Computed values

When monoclinic zirconium oxide is calculated with rev-vdW-DF2, the electron effective mass is 1.46 m0.
When ordered SnHf$_{0.5}$Zr$_{0.5}$O$_{3}$ in P4/mmm, No. 123 is calculated with SevenNet-l3i5 (machine-learned potential), the enthalpy of formation is -2.35 eV/atom.
When ordered ScTa$_{0.5}$Nb$_{0.5}$O$_{4}$ in P2, No. 3 (-0.75% [001] uniaxial strain) is calculated with SevenNet-0 (machine-learned potential), the average volume per atom is 12.0 Å3/atom.
We ran DFT-PBE on InGaPAs in R3m (+1% biaxial strain in the (0001) plane, other dimensions held) (remark: doubtful: the gap is so narrow that the bands may be crossed or inverted) and found that its calculated minimum direct band gap is 0.106 eV.
When orthorhombic zinc silicon nitride in Pna2$_{1}$, No. 33 (ε$_{biax}$ = +1% in the (010) plane) is calculated with DFT-PBE, the ε(0) is 10.3.
We ran DFT-r2SCAN on Sn2Ge3S2Te3 in Cm (-1.6% uniaxial strain along [010]) and found that its unit cell dimension a is 7.779 Å, its lattice constant b is 4.094 Å, its c-axis length is 17.09 Å, its volumetric mass density is 5.525 g cm⁻³, its mean NN distance is 2.707 Å and its minimum distance from Sn to its nearest neighbors is 2.713 Å.
Experiment gives NbN (Fm-3m) a volume of 10.47 Å³/atom (diffraction). We ran DFT (LDA) on NbN in Fm-3m and found that its average volume per atom is 10.3 Å3/atom.
We ran PET-OMat-S (machine-learned potential) on MnIr$_{3}$ in Cmcm, No. 63 (ε$_{biax}$ = +2% in the (001) plane) and found that its average volume per atom is 14.2 Å3/atom.
Experimentally, InTe (I4/mcm) has a formation enthalpy of -71.2 kJ/mol, or -0.369 eV/atom (298.15 K, direct synthesis in a calorimetric bomb). We ran PBE+D3(BJ) on InTe in P63/mmc and found that its enthalpy of formation is -0.26 eV/atom.
When HMnO$_{2}$ in P2$_{1}$/c, No. 14 (-1.5% [100] uniaxial strain) is calculated with DFT (LDA), the DOS within ~0.4 eV of E$_{F}$ is 0.420 states/eV per atom, the spin polarization around the Fermi energy is -92.10 %, the largest local magnetic moment (spin contribution) is 1.867 μ_B, the total energy per atom referenced to zero strain is 1.796 meV/atom and the σ (uniaxial, tension positive) is -5.241 GPa.
When LaMn$_{4}$C$_{4}$ in P4$_{2}$/n, No. 86 is calculated with DFT-PBE, the average volume per atom is 10.2 Å3/atom.
When WIrO$_{4}$ in Cmmm, No. 65 (-0.8% [010] uniaxial strain) is calculated with DFT (LDA), the DOS within ~0.2 eV of E$_{F}$ is 0.273 states/eV per atom, the total energy per atom referenced to zero strain is 1.198 meV/atom and the σ (uniaxial, tension positive) is -3.416 GPa.
When HfGeSiO6 in P2 is calculated with DFT-HSE06, the calculated minimum direct band gap is 6.364 eV.
When La2CrAlO6 in R-3 is calculated with PET-OMat-S (machine-learned potential), the average volume per atom is 11.7 Å3/atom.
When VCr$_{2}$N$_{3}$ in P$\bar{6}$m2, No. 187 is calculated with DFT-PBEsol, the enthalpy of formation is -0.90 eV/atom.
When TiTaNbCo9 in P4mm is calculated with PET-OMat-S (machine-learned potential), the lowest optical phonon frequency at Γ (imaginary shown as negative) is 104.3 cm-1.
We ran PET-OMat-S (machine-learned potential) on Hg$_{6}$SeTe$_{5}$ in P3m1, No. 156 and found that its average volume per atom is 36.0 Å3/atom.
Experimentally, Sb2WO6 (P-1) has a volume of 14.04 Å³/atom (295 K, diffraction). We ran rSCAN on Sb$_{2}$WO$_{6}$ in Aea2, No. 41 (remark: doubtful: it relaxed to a cell whose proportions differ from the given one's by over 8%) and found that its average volume per atom is 13.9 Å3/atom.
When barium aluminum tantalate (Ba$_{2}$AlTaO$_{6}$) in P4/mmm, No. 123 is calculated with DFT-PBEsol (remark: doubtful), the average high-frequency dielectric constant is 4.989 and the direction-averaged n(0) is 2.234.
We ran DFT-PBE on CsCl-type cesium hydride (+0.75% shear, axes [110] and [001]) and found that its hole effective mass (harmonic mean over directions) is 0.483 m0, its total energy per atom referenced to zero strain is 0.012 meV/atom and its τ is 0.028 GPa.
When Al$_{2}$CTe in R3m, No. 160 (-2% [1$\bar{1}$00] uniaxial strain) is calculated with DFT-PBE, the total energy per atom referenced to zero strain is 3.910 meV/atom and the σ (uniaxial, tension positive) is -3.146 GPa.
We ran rev-vdW-DF2 on Pb2CGe in P3m1 and found that its DOS within ~0.4 eV of E$_{F}$ is 0.390 states/eV per atom.
We ran HSE06@PBE on BaPbZr$_{2}$O$_{6}$ in P4/mmm, No. 123 and found that its calculated E$_{gap}$ is 4.76 eV.
We ran PBEsol+D3(BJ) on Li2AuSn in F-43m (at 6 GPa) and found that its DOS within ~0.2 eV of E$_{F}$ is 0.222 states/eV per atom and its mean Fermi speed is 11.35 10⁵ m/s.
We ran DFT-r2SCAN on TiWSi in P3m1 and found that its enthalpy of formation is 0.07 eV/atom.
We ran PBE0@PBE on an atomically thin sheet of Sb$_{2}$Ge$_{3}$O$_{9}$ and found that its calculated minimum direct band gap is 6.387 eV.
When In$_{6}$P$_{5}$As in C222, No. 21 (+2.4% biaxial strain parallel to (001), zero out-of-plane strain) is calculated with r2SCAN+D3(BJ), the hole effective mass (harmonic mean over directions) is 0.104 m0.
When Pb$_{2}$ZnBr$_{6}$ in I4/mmm, No. 139 is calculated with rVV10, the lowest optical phonon frequency at Γ (imaginary shown as negative) is -51.46 cm-1.
We ran DFT (LDA) on GeSi$_{5}$C$_{6}$ in P3m1, No. 156 (-1.5% [11$\bar{2}$0] uniaxial strain) and found that its hole effective mass (harmonic mean over directions) is 0.588 m0, its total energy per atom referenced to zero strain is 3.492 meV/atom and its σ (uniaxial, tension positive) is -7.136 GPa.
Experimentally, unstrained LaAlO3 (perovskite, R-3c) has a band gap of 5.6 eV. We ran DFT-r2SCAN on cubic LaAlO3 in Pm-3m (+2.25% shear strain between [110] and [001]) and found that its calculated E$_{gap}$ is 3.78 eV.
When HfMo$_{2}$WN$_{2}$ in P4mm, No. 99 is calculated with PET-OMat-S (machine-learned potential), the average volume per atom is 12.6 Å3/atom.
We ran PET-OMAD-S (machine-learned potential) on ordered Cd$_{0.5}$Hg$_{0.5}$Se in P$\bar{4}$m2, No. 115 and found that its C$_{44}$ is 21.76 GPa, its Hill-averaged Poisson ratio is 0.369, its longitudinal acoustic velocity (polycrystalline average) is 3.196 km s⁻¹, its aggregate shear-wave velocity V$_{S}$ is 1.457 km s⁻¹ and its θ$_{D}$ from elastic constants is 160.2 K.